Calculations on ZrLuNS2 (space group #14) (compare: mixture) with PBE yield a DFT-PBE atomic volume of 18.01 A^3/atom and a GGA-PBE formation energy E_form of -1.783 eV per atom.

Calculations on Sn2BaLi2N4 (space group #12) with r²SCAN yield an average volume per atom of 13.6 A^3/atom.

Calculations on Bi3LaO2S4 (space group #51) with PBE yield an enthalpy of formation of -1.21 eV per atom.

With PBE, we obtain for hexagonal barium cobaltite an enthalpy of formation of -1.83 eV per atom.

With r²SCAN, we obtain for Zn3KCs2As3 (space group #193) an enthalpy of formation of -0.56 eV per atom.

With r²SCAN, we obtain for MnBa2O3 (space group #15) an enthalpy of formation of -2.56 eV per atom.

As measured, BPO4 (I-4) has a refractive index of 1.597 (high-cristobalite type, at 589 nm, mean index) and a size of the birefringence of 0.0056 (at 589 nm). With an independent-particle absorption spectrum (r²SCAN, shifted to HSE06's gap), we obtain for cristobalite-like boron phosphate (gap: HSE06, wavelength: 589, thickness: 500) a computed offset of the absorption edge above Eg of 0.97 eV, a refractive index at a wavelength of 589 nm of 1.58 and a birefringence at 589 nm of 0.013.

Calculations on CrNd2N3 (space group #71) with r²SCAN (remark: 4f moments left out) yield a net magnetic moment μ of 0.00 μB per atom.

Calculations on Mn3Li7P5 (space group #5) with r²SCAN yield a largest local moment of 3.92 μ_B, a μ_0M_s of 0.62 T, a magnitude of the spin polarization at the Fermi level of 100 % and a lowest energy among non-FM spin configurations, referenced to FM of 10 meV per magnetic atom.

Calculations on AlNiHf (space group #62) with r²SCAN yield an enthalpy of formation of -0.62 eV per atom.

With HSE06, we obtain for GaNa2H5 (space group #122) a computed VBM–CBM gap of 4.57 eV.

Experimentally, CsAuTe (Pmma) has a volume of 39.55 Å³/atom (diffraction). With r²SCAN+rVV10, we obtain for CsAuTe (space group P63/mmc) an average volume per atom of 35.7 A^3/atom.

Calculations on Al3PSe3 (space group #20) with r²SCAN yield a computed VBM–CBM gap of 1.90 eV.

With r²SCAN, we obtain for sodium hydrogen selenide (space group #40) an average volume per atom of 24.6 A^3/atom.

With HSE06, we obtain for Sn3AgSbTe5 (space group #8) a computed smallest direct gap of 0.42 eV.

With r²SCAN, we obtain for RhNaGeO4 (space group #26) a density of 6.18 g/cc, an energy above the convex hull of competing phases of 13 meV/atom and an energy of cohesion of 4.67 eV per atom.

Calculations on beta-silver mercury iodide with PBE yield an enthalpy of formation of -0.30 eV per atom.

Calculations on V2Mn3Li2Cl12 (space group #12) with PBE yield a largest local moment of 4.29 μ_B, a μ_0M_s of 0.00 T and a lowest energy among non-FM spin configurations, referenced to FM of -31 meV per magnetic atom.

Calculations on CaSrLi2H6 (space group #123) with r²SCAN+rVV10 yield a net magnetic moment μ of 0.00 μB per atom.

Calculations on NiMg3O4 (space group #221) with HSE06+D3 yield an average volume per atom of 8.9 A^3/atom.

Calculations on V8Zr4N7 (space group #35) with PBE yield an average volume per atom of 11.7 A^3/atom.

With r²SCAN, we obtain for NiLi2GeO4 (space group #74) a largest local moment of 1.56 μ_B, a μ_0M_s of 0.00 T and a lowest energy among non-FM spin configurations, referenced to FM of -187 meV per magnetic atom.

With r²SCAN+rVV10, we obtain for Ba3PtSe5 (space group P63/mcm) a density of 6.46 g/cc, an energy above the convex hull of competing phases of 152 meV/atom and an energy of cohesion of 4.52 eV per atom.

With r²SCAN, we obtain for Co2VGa (space group Fm-3m) a density of 8.47 g/cc, an energy of cohesion of 4.56 eV per atom and a total DOS at the Fermi energy of 0.28 per eV per atom.